DFT results

| Compound | Symmetry | Case | Theory | Remark | Result | lab value |
|---|---|---|---|---|---|---|
| Nb2WCN2 | Amm2 | - | PET-OMat-S (machine-learned potential) | - | lowest optical phonon at the zone centre (negative if imaginary) 214.9 cm⁻¹ | - |
| rhombohedral ordered CdSe0.5Te0.5 | R3m | substitutional Hg on the Cd site (Hg_Cd) (next to 1 Se and 3 Te), 1 out of 14 | DFT (PBEsol) | - | calculated gap between filled and empty levels 0.048 eV | - |
| monoclinic GeSi2N4 | P21/m | neutral Si on the Ge site (Si_Ge), 28-atom host supercell, chemical potentials taken from the elemental phases | MACE-MPA-0 (machine-learned potential) | - | defect formation energy -2.36 eV | - |
| orthorhombic ordered NiGe0.5Si0.5 | Pmn21 | (100) surface plane, 8.5 Å thick layer | DFT (PBE) | - | mean distance to the nearest neighbour 2.295 Å; distance between the film's outermost nuclei 6.891 Å; shortest distance between two atoms 2.244 Å | - |
| bcc molybdenum | - | substitutional W (W_Mo), with 3.12% tungsten | r2SCAN meta-GGA | doubtful | density of states within about 0.4 eV of the Fermi level 0.629 states/eV per atom | - |
| In3GaTeSe3 | P3m1 | - | HSE06 hybrid DFT | - | calculated widest gap near the Fermi level 0.932 eV; calculated gap between filled and empty levels 0.932 eV | - |
| HfPt2S5Te | Cm | - | r²SCAN+D3(BJ) | - | mean distance from S to its 3 nearest neighbours 2.435 Å | - |
| wurtzite zinc telluride | P63mc | - | PBE0@PBE | - | calculated smallest direct gap 2.665 eV | ZnTe (P63mc): band gap 2.3 eV (nanostructure, micro-photoluminescence of single nanowires at room temperature) |
| trigonal titanium aluminide | P-3m1 | (10-10) surface plane, 10.2 Å thick layer | r2SCAN meta-GGA | - | calculated band gap 0.00 eV | bulk TiAl (phase not stated): band gap 0 eV (metallic, no gap) |
| monoclinic TiSn2S4Se2 | Cm | 2D form, 1 ML | r²SCAN+rVV10 | doubtful | electron affinity 5.82 eV | - |
| orthorhombic stannous oxide | Pmn21 | 2D form, 2-layer slab | GLLB-SC | - | calculated smallest direct gap 3.747 eV | bulk SnO (P4/nmm): smallest direct gap 2.27 eV |
| rhombohedral PbSiGe2 | R3m | (11-20) surface plane, 6.3 Å thick layer | DFT (PBEsol) | - | surface energy 0.66 J/m2 | - |
| In5GaAl4P10 | Pm | - | DFT (PBEsol) | - | energy of formation -0.34 eV/atom | - |
| thenardite (sodium sulphate) | Fddd | (010) surface plane, 7.3 Å thick layer | DFT-LDA | doubtful: it includes the strain energy of another functional's geometry | surface energy 0.66 J/m2 | - |
| monoclinic ordered GaAs0.25Sb0.75 | Cm | - | DFT (PBEsol) | - | volume 27.0 Å³/atom | - |
| tetragonal zinc aluminate | I41/amd | substitutional In on the Zn site (In_Zn), 1 out of 4 | DFT (PBEsol) | doubtful | net spin moment of the cell 0.189 μB; largest spin moment on one atom 0.048 μB | - |
| monoclinic ordered Sn0.1Si0.4Ge0.5 | Cm | neutral Ge vacancy (V_Ge) (site 4 of 5), 30-atom host supercell, chemical potentials taken from the elemental phases | DFT (PBEsol) | - | defect formation energy 2.71 eV | - |
| trigonal CoCuSn2 | P-3m1 | (10-10) surface plane, 3.4 Å thick layer | DFT (PBEsol) | - | mean distance to the nearest neighbour 2.503 Å; distance between the film's outermost nuclei 1.908 Å; shortest distance between two atoms 2.498 Å | - |
| cubic Cd4H5F3 | P-43m | - | DFT (PBE) | doubtful: it includes the strain energy of another functional's geometry | energy of formation -0.47 eV/atom | - |
| trigonal ordered Hg0.5Zn0.5Te | P3m1 | (11-20) surface plane, 6.8 Å thick layer | HSEsol | - | electron affinity 3.80 eV | - |
| BiSbSe2Te | - | substitutional Pb on the Sb site (Pb_Sb) in a sheet, 1 out of 7 | revPBE+D3(BJ) | - | calculated widest gap near the Fermi level 0.806 eV; calculated gap between filled and empty levels 0.000 eV | - |
| orthorhombic Hf3P2 | Pnma | - | PET-OMat-S (machine-learned potential) | - | volume 18.0 Å³/atom | volume 17.84 Å³/atom (293 K, diffraction) |
| monoclinic ordered Hf0.5Ti0.5Si | P21/m | (010) surface plane, 5.6 Å thick layer | revPBE | doubtful: it includes the strain energy of another functional's geometry | surface energy 1.69 J/m2 | - |
| rhombohedral ordered GaP0.5Sb0.5 | R3m | - | r²SCAN+SOC | - | density of states within about 0.4 eV of the Fermi level 0.038 states/eV per atom | - |